Computed values

BaNa2Y (P4/mmm), on the lattice of BaCa2Y; LDA; computed band gap 0.00 eV
manganese tantalate (C2/m); PBEsol+DMFT; computed band gap 3.23 eV
wurtzite CdSe (P63mc), +1.6% biaxial strain in the (11-20) plane, other dimensions held; TASK; computed band gap 1.90 eV; vs experimental value: unstrained CdSe (P63mc): band gap 1.7 eV (300 K)
lithium chloride (P6_3mc); r2SCANh; computed band gap 7.40 eV; vs experimental value: LiCl (Fm-3m): band gap 9.5 eV (approximate, exciton absorption not clearly separated, optical absorption)
pyrochlore Lu2V2O7 (Fd-3m), uniaxial strain ∥ [110]: +2.4%, transverse dimensions constant; HSE06 (remark: doubtful); computed band gap 2.04 eV
YNaSe2 (P-3m1); PBEsol; computed band gap 1.69 eV
GeSi5C2 (Amm2), P = 1.5 GPa; r²SCAN; computed band gap 0.00 eV
Mo2NbSi2 (P4/mbm); HSE12; computed band gap 0.00 eV
LiNi2P2 (I4/mmm), +4.5% equibiaxial strain in (001), other strain components zero; PBEsol; computed band gap 0.00 eV
LiMg2AlTe4 (I-42m), P = 1.5 GPa; DD-RSH-CAM; computed band gap 3.66 eV
PtRhAl2 (Fm-3m); HSE06; computed band gap 0.00 eV
SnPbTi2O6 (I4mm); DD-r2SCANH; computed band gap 2.65 eV
CuTa2Sb3 (P-4m2); PBEsol; computed band gap 0.00 eV
CaRhCu4 (F-43m), in the CaAgCu4 lattice; HSE06; computed band gap 0.00 eV
Sr2Au2ZnSi5 (Amm2), +1% [100] uniaxial strain; HSE06; computed band gap 0.00 eV
Fr2MoAgCl6 (Fm-3m); r2SCANh; computed band gap 2.50 eV
LuAuGe (P6_3mc), uniaxial strain ∥ [1-100]: +2%, transverse dimensions constant; HSE06; computed band gap 0.00 eV
Al2GaB2P5 (Cm), +1.5% [010] uniaxial strain; HSE06; computed band gap 1.32 eV
VSeBr (P2_1/m), P = 6 GPa; rVV10 (remark: doubtful: it relaxed to a cell whose proportions differ from the given one's by over 8%); computed band gap 0.00 eV
BaY2O4 (Cmcm); PBEsol; computed band gap 2.84 eV
SnSi5 (C2/m); optB88-vdW; computed band gap 0.50 eV
Mg3CdHg2Se2Te4 (P1); r2SCAN+D3(BJ); computed band gap 1.34 eV
SrPtAl (P-62m); LDA; computed band gap 0.00 eV
HfZrSn2Se4Te4 (C2/m); r²SCAN; computed band gap 0.00 eV
gallium nitride; HSE06; computed band gap 3.24 eV; vs experimental value: band gap 3.34 eV
Na2AcScSe4 (P2/m); PBEsol; computed band gap 1.57 eV
Ru3Al2Sn (P-3m1), on the lattice of Fe3Al2Sn; HSE06; computed band gap 0.00 eV
AgCuHgGeSe4 (I-4), +0.5% biaxial strain in the (100) plane; r²SCAN; computed band gap 0.00 eV
chalcopyrite GaAlAs2 (I-42d); HSE06; computed band gap 2.11 eV
Y2InP (R-3m); HSE06; computed band gap 0.00 eV
SrMgTiPt2 (I-4m2); PBEsol+DMFT; computed band gap 0.00 eV
NaTl3Br4 (Cmmm), +2% uniaxial strain along [010]; r2SCAN0+SOC; computed band gap 3.31 eV